First-principles data

At the optB86b-vdW on r²SCAN geometries level, ZrB2 [P6/mmm] shows an E_form of -1.05 eV atom⁻¹. As measured, it has a formation enthalpy of -324 kJ/mol (298 K). According to RPBE//rev-vdW-DF2, C54 TiSi2 [Fddd] has an E_form of -0.52 eV atom⁻¹. Measurements on TiSi2 (Fddd) find a formation enthalpy of -160 kJ/mol (mass spectrometry). According to RPBE//rev-vdW-DF2, Co3C [Pnma] (remark: not checked against measurements) has an E_form of 0.16 eV atom⁻¹. As measured, it has a formation enthalpy of 16.511 kJ/mol (298 K). According to optB86b-vdW on r²SCAN geometries, MoP [P-6m2] has an E_form of -0.69 eV atom⁻¹. According to RPBE//rev-vdW-DF2, CdCl2-type CoCl2 [R-3m] (remark: not checked against measurements; open d shells are described poorly without a U) has an E_form of -0.55 eV atom⁻¹. Measurements on it find a formation enthalpy of -325.4 kJ/mol (298 K). At the r²SCAN+rVV10//rev-vdW-DF2 level, Ni3B [Pnma] (remark: not checked against measurements) shows an E_form of -0.24 eV atom⁻¹. Experiment gives it a formation enthalpy of -88.9 kJ/mol (orthorhombic, 298 K). According to r²SCAN+rVV10//rev-vdW-DF2, Fe3C-type Pd3Si (remark: counts from a falsely ferromagnetic state of an element) has an E_form of -0.61 eV atom⁻¹. When it is measured, the formation enthalpy is -253 kJ/mol (298 K). At the RPBE//rev-vdW-DF2 level, γ-ZrH (remark: not checked against measurements) shows an E_form of -0.37 eV atom⁻¹. At the RPBE//rev-vdW-DF2 level, CdCl2-type NiI2 (remark: not checked against measurements; open d shells are described poorly without a U) shows an E_form (from solid Ni and I₂ gas) of -0.12 eV atom⁻¹. According to optB88-vdW//rev-vdW-DF2, RuO2 [P4_2/mnm] (remark: not checked against measurements; open d shells are described poorly without a U) has an E_form of -1.26 eV atom⁻¹. Measurements on RuO2 (P42/mnm) find a formation enthalpy of -72.8 kcal/mol (298 K). According to rev-vdW-DF2, Ti2P [P-62m] (remark: not checked against measurements) has an E_form (from solid Ti and black phosphorus) of -1.10 eV atom⁻¹. At the rev-vdW-DF2 level, ScCl [R-3m] (remark: not checked against measurements; open d shells are described poorly without a U) shows an E_form of -1.57 eV atom⁻¹. At the r²SCAN+rVV10//rev-vdW-DF2 level, MoOBr3 [P2_1/c] (remark: not checked against measurements; open d shells are described poorly without a U) shows an E_form (from solid Mo and O₂ gas and Br₂ gas) of -1.27 eV atom⁻¹. At the optB88-vdW//rev-vdW-DF2 level, orthorhombic Zr3N4 (remark: not checked against measurements) shows an E_form of -1.77 eV atom⁻¹. According to r²SCAN+rVV10//rev-vdW-DF2 in VASP, L12 ScAl3 (remark: counts from a magnetic state of an element, which rev-vdW-DF2 finds nonmagnetic) has an E_form of -0.49 eV atom⁻¹. As measured, it has a formation enthalpy of -174 kJ/mol (L12 ordered cubic, 300 K). According to rev-vdW-DF2, rock-salt NbC [Fm-3m] (remark: not checked against measurements) has an E_form of -0.62 eV atom⁻¹. Experiment gives it a formation enthalpy of -33.7 kcal/mol (B1, 298 K).